First-principles data

ThCoSi3 (thorium cobalt silicide) [No. 107], (100)-oriented surface, no spin; r2SCAN+rVV10; work function 4.0 eV
CsKMg2F6 (cesium potassium magnesium fluoride) [No. 123]; DFT (r2SCAN); total magnetic moment per atom 0.0 Bohr magnetons per atom
4H-SiC crystal grown at 2200 °C (anion share 1) with Al incorporated at 10^20 cm⁻³; our DFT code (r2SCAN); log10 of the free hole concentration p in cm⁻³ 19.40; decimal logarithm of the compensation charge density in cm⁻³ 15.15; μ − μ_sat -0.687 eV
AcAl11GeO17N2 [Cmc21]; DFT (r2SCAN); total magnetic moment per atom 0.0 Bohr magnetons per atom
Li-Au-Sn compound Li2AuSn [No. 216]; DFT (r2SCAN); formation enthalpy -0.5 eV/atom
Pd-Ga compound Pd2Ga3 [No. 164]; DFT (r2SCAN); crystallographic density D_x 8.64 g/cm³; energy relative to competing phases -1 meV per atom; cohesive energy 3.88 eV/atom; DOS at the Fermi level 0.28 per eV per atom
Bi2ZnTiO6 [I4mm]; r2SCAN+D4; crystallographic density D_x 7.92 g/cm³; energy relative to competing phases 50 meV per atom
Ni-Pt-Bi compound NiPtBi2 [No. 51]; DFT (r2SCAN); formation enthalpy -0.1 eV/atom
YPd3B (yttrium palladium boride) [No. 221], (211)-oriented surface; r2SCAN+rVV10; specific surface energy 1.7 J m-2
PtAg [Fd-3m]; DFT (r2SCAN); total magnetic moment per atom 0.0 Bohr magnetons per atom
PbGeO3 [No. 148], start: r²SCAN; G0W0@r2SCAN; minimum direct G0W0 band gap (r2SCAN starting point) 5.01 eV; lowest direct bandgap relative to the fundamental bandgap (one-shot GW from r2SCAN) 0.28 eV
Na8(O2)(PO4)2 [No. 2]; DFT (r2SCAN); energy gain upon hole self-trapping 1.83 eV; hole polaron level above the VBM 3.73 eV
GdOCl [No. 166]; r2SCAN+rVV10; crystallographic density D_x 5.82 g/cm³; energy relative to competing phases 44 meV per atom; cohesive energy 6.24 eV/atom
W-Re compound WRe47 [No. 189]; DFT (r2SCAN); formation enthalpy 0.0 eV/atom
Th-Ni-In compound ThNi4In [No. 216]; DFT (r2SCAN) (remark: the magnetic order is undecided); total magnetic moment per atom 0.1 Bohr magnetons per atom
hexagonal CoNiP [P-62m], (11-21) surface; BEEF-vdW, on RPBE's structures; BEEF-vdW nitrogen adsorption energy E_ads -0.30 eV; BEEF-vdW oxygen adsorption energy E_ads -0.14 eV; nitrogen adsorption energy minus oxygen adsorption energy with the BEEF-vdW functional -0.16 eV
KCuSc2Te4 (potassium copper scandium telluride) [No. 63]; r2SCAN+rVV10; total magnetic moment per atom 0.0 Bohr magnetons per atom
LaNi4Cd [Pmma]; DFT (r2SCAN); volume per atom 16 A^3/atom
CuGaS2–CuAlS2 alloy (40% CuAlS2) doped with K to 10^16 cm⁻³ and grown at 950 °C at anion share 1 and copper share 1; VASP (PBEsol); μ − μ_sat 0.428 eV
BN: monolayer hexagonal BN with 1 C, 1 O and 1 H added, and 1 B and 2 N removed, structure 429fde; our DFT code (PBEsol); E_rel (start = 0) -2.69 eV
GaP with 30% GaAs, doped with 10^18.7 cm⁻³ Zn, grown at 1000 °C with anion share 0.8 and 10^−1 bar of hydrogen, annealed at 550 °C; our DFT code (r2SCAN) (remark: in holes, at the solubility limit); log10 of the doping limit in cm⁻³ 20.26
Lu2YON2 [No. 71]; DFT-PBE; formation enthalpy -2.2 eV/atom
LiMo4B4 [P-4m2], (001) surface; r2SCAN+rVV10; specific surface energy 0.5 J m-2
Sc2Ni2Cl (scandium nickel chloride) [No. 166]; DFT (r2SCAN); crystallographic density D_x 4.42 g/cm³; cohesive energy 4.54 eV/atom; DOS at the Fermi level 0.939 per eV per atom
BaFeO3 [P-3m1]; r2SCAN+U; total magnetic moment per atom 0.0 Bohr magnetons per atom; vs experiment: BaFeO3 (cubic perovskite, Pm-3m): saturation moment per atom 0.7 μB (powder, in a saturating field, magnetisation)
CsLiH2 (cesium lithium hydride) [No. 123]; DFT (r2SCAN); theoretical min. direct gap 0.96 eV
silicon containing 10^18.61 Al atoms/cm³ and 10^18.6 Sb atoms/cm³ as grown in a 10^−3.5 bar hydrogen ambient at 400 °C; VASP (PBEsol with hybrid band edges); log10 of the free hole concentration p in cm⁻³ 16.88; acceptor energy level 0.0327 eV; log₁₀(solubility/cm⁻³) 13.93; μ − μ_sat 0.305 eV
CsYNi4As4 [P4/mmm], (001) surface, another cut, no spin; DFT (r2SCAN); specific surface energy 0.6 J m-2
BiIn11Ge12O42 [No. 164]; DFT (r2SCAN); formation enthalpy -1.8 eV/atom
ThIr3Ge2 (thorium iridium germanide) [No. 191]; r2SCAN+rVV10; total magnetic moment per atom 0.0 Bohr magnetons per atom
CdTe containing 10^17.2 P atoms/cm³, grown at 1000 °C and anion richness 0.2 (0 = anion-poor, 1 = anion-rich); VASP (PBEsol with hybrid band edges); log10 of the free hole concentration p in cm⁻³ 17.08; acceptor energy level 0.0498 eV; decimal logarithm of the compensation charge density in cm⁻³ 16.71; μ − μ_sat -0.777 eV
Ni4As3Te2 [No. 160]; DFT (r2SCAN); lowest plasma frequency ω_p along any direction 1.49 eV; largest principal plasma frequency 5.17 eV; √⟨v_F²⟩ 5.10 10⁵ m/s; ρλ product 14.3 10⁻¹⁶ Ω m²; resistivity–mean free path product along the most favorable axis 10.2 10⁻¹⁶ Ω m²; ρ_0λ along the worst transport axis 80.9 10⁻¹⁶ Ω m²